Calculated properties

compound  space group  theory  V/N [Å³ per atom]  observed
BaSrGa4O8  P-31m  DFT-r2SCAN  14.6  -
Hf3Ru  Immm  DFT-r2SCAN  19.4  -
cyclopentadienylzirconium tribromide (ZrC5H5Br3)  P-1  r²SCAN+rVV10  14.5  volume 14.62 Å³/atom (150 K, diffraction)
SrMg6Zn4  P-6m2  DFT-r2SCAN  21.1  -
Ba3Pd7Pt2  R-3m  DFT-r2SCAN  20.5  -
Mo2O2(PO4)(P2O7)  P-1  r²SCAN+U  15.4  -
CsMnH3  P63/mmc  DFT-r2SCAN  18.2  -
LaIn2Bi  P4/mmm  r²SCAN+rVV10  28.1  -
SrAu3Si2  C2/m  DFT-r2SCAN  20.2  -
Ba3RhO6  C2/m  DFT-r2SCAN  16.7  -
MgRuPt6  C2/m  DFT-r2SCAN  15.2  -
GdZnSbO  P4/nmm  DFT-r2SCAN  19.9  -
MgTi5N6  C2/m  DFT-r2SCAN  9.5  -
Fr2Hg3Po2  C2/m  r²SCAN+rVV10  41.5  -
InS  C2/m  r²SCAN+rVV10  23.5  InS (Pnnm): volume 23.29 Å³/atom (diffraction)
La2Cu7Al12  P-3  DFT-r2SCAN  16.6  -
TiNb4Zn  P4/mmm  DFT-r2SCAN  17.2  -
BaNiPdZn  R3m  DFT-r2SCAN  22.3  -
Ca2NiPtO6  P21/c  r²SCAN+U  11.3  -
zinc metatitanate (ZnTiO3)  R-3c  DFT-r2SCAN  10.2  -
Sc4ZrPd5  P4/mmm  DFT-r2SCAN  18.0  -
FeRh6Zn  P4/mmm  DFT-r2SCAN  13.6  -
CoGeTe  Pbca  DFT-r2SCAN  17.8  -
MgCoRhGe  F-43m  DFT-r2SCAN  13.3  -
Mn2V4O9  C2/c  r²SCAN+U  10.3  -
Na2SrMg(PO4)2  C2/c  DFT-r2SCAN  11.6  Na2SrMg(PO4)2 (P21/c): volume 11.61 Å³/atom (diffraction)
Hf4Zn3In  Pmmm  DFT-r2SCAN  18.7  -
CsTcF5  Imma  DFT-r2SCAN  20.0  -
KFeCl2F  P4/mmm  r²SCAN+U  20.6  -
La5Zn2N2  Ima2  r²SCAN+rVV10  26.9  -
Hf5ZrIn6  Immm  DFT-r2SCAN  21.4  -
ZrRh4Sn3  I4/mmm  DFT-r2SCAN  17.0  -